DySnPBr in R3m was studied in rVV10, where its formation energy equals -1.17 eV per atom.

A 2D sheet of LuNbN2Br2 was studied in DFT-PBEsol, where its calculated band gap equals 0.82 eV.

Cs2CuInI6 in Fm-3m was studied in MACE-MPA-0+D3(BJ) (machine-learned potential), where its lowest optical phonon at the zone centre (negative if imaginary) equals 17.82 cm⁻¹.

Pb6S5Se in Amm2 (at 1 GPa) was studied in DFT-PBEsol, where its lattice constant a equals 12.77 Å, its lattice constant b equals 4.089 Å, its lattice constant c equals 11.47 Å, its density equals 8.225 g/cm³, its mean distance to the nearest neighbour equals 2.709 Å and its mean distance from the Pb site to its 5 nearest neighbours equals 2.906 Å.

When V2O5 (Pmmn) is measured, the smallest direct gap is 2.3 eV (powder, diffuse reflectance). Within LAK, B-divanadium pentoxide is found to have a calculated smallest direct gap of 1.743 eV.

Within PW91, Heusler MnNi2Ge in Fm-3m is found to have a density of states within about 0.2 eV of the Fermi level of 0.670 states/eV per atom, a mean Fermi velocity of 4.056 10⁵ m/s, a spin polarisation near the Fermi level of -26.40 % and a largest spin moment on one atom of 3.268 μB.

Within LAK, Ba3Sc2O5F2 in I4/mmm is found to have a formation energy of -3.72 eV per atom.

Within DFT-PBEsol, ZrSiC2 in P63mc (-3% biaxial strain in the (0001) plane, other dimensions held) is found to have a mean electron effective mass of 0.42 electron masses.

rhombohedral Cr2Se3 in R-3 (+2.4% biaxial strain in the (0001) plane, other dimensions held) was studied in WC (remark: doubtful), where its density of states within about 0.2 eV of the Fermi level equals 0.183 states/eV per atom and its spin polarisation near the Fermi level equals 96.14 %.

Li2Be2AsSb in P-6m2 was studied in PET-MAD-S 1.6 (machine-learned potential), where its lowest optical phonon at the zone centre (negative if imaginary) equals 59.24 cm⁻¹.

ordered In0.75Ga0.25N in Pm (+0.8% uniaxial strain along [010]) was studied in r2SCAN+D3(BJ), where its calculated band gap equals 0.39 eV.

Within DFT-PBEsol, NaMnH3 in Pm-3m (remark: not the ground state) is found to have a transverse speed of sound in a polycrystal of 3.608 km/s and an elastic Debye temperature of 550.3 K.

PdFeCoNi in Pmm2 was studied in MACE-MPA-0 (machine-learned potential), where its lowest optical phonon at the zone centre (negative if imaginary) equals 115.9 cm⁻¹.

ordered PdGe0.5Si0.5 in P4/mmm (at 8 GPa) was studied in DFT-PBEsol, where its density of states within about 0.2 eV of the Fermi level equals 0.417 states/eV per atom.

Mn2FeCuSb2 in R3m was studied in PET-OMat-S (machine-learned potential) (remark: without LO-TO splitting), where its highest zone-center phonon frequency equals 231 cm⁻¹.

CoPt2NiSi4 in Pm (-3% biaxial strain in the (010) plane, other dimensions held) was studied in DFT-r2SCAN (remark: doubtful), where its energy relative to the unstrained cell equals 35.46 meV/atom.

D022 Mn3Ga in I4/mmm was studied in PET-OMat-S (machine-learned potential), where its volume equals 12.4 Å³ per atom.

HfAl in P4/mmm was studied in PET-MAD-S 1.6 (machine-learned potential), where its elastic constant C44 equals 97.33 GPa, its Poisson's ratio (Hill average) equals 0.268, its longitudinal speed of sound in a polycrystal equals 4.603 km/s, its transverse speed of sound in a polycrystal equals 2.590 km/s and its elastic Debye temperature equals 324.9 K.

Co3NiSi4 in R3 (-3% biaxial strain in the (0001) plane, other dimensions held) was studied in GFN1-xTB (tight binding), where its energy relative to the unstrained cell equals 27.88 meV/atom and its mean in-plane stress, positive in tension equals -14.14 GPa.

Within DFT-r2SCAN, CsRbSiBrI5 in Imm2 (+2.4% biaxial strain in the (001) plane, other dimensions held) is found to have an energy relative to the unstrained cell of 2.915 meV/atom and a mean in-plane stress, positive in tension of 0.469 GPa.

In the lab, Au (fc cubic, Fm-3m) shows a density of 19.3 g/cm³ (293 K). Within DFT-PBEsol, bcc gold is found to have a density of 19.25 g/cm³ and a lattice constant a of 3.239 Å.

When NaBr (Fm-3m) is measured, the density is 3.205 g/cm³ (cubic, 290.65 K) and a = 5.96 Å (rock-salt (B1), 298 K). Within DFT-r2SCAN, rock-salt sodium bromide in Fm-3m is found to have a density of 3.248 g/cm³, a mean distance to the nearest neighbour of 2.974 Å, a lattice constant a of 5.948 Å and a mean distance from the Na site to its 6 nearest neighbours of 2.974 Å.

titanium monosilicide (TiSi) in Cmmm (+2% uniaxial strain along [100]) was studied in DFT (LDA), where its volume equals 13.8 Å³ per atom.

KYSn2O6 in Fm-3m was studied in DFT-PBEsol, where its calculated band gap equals 1.74 eV.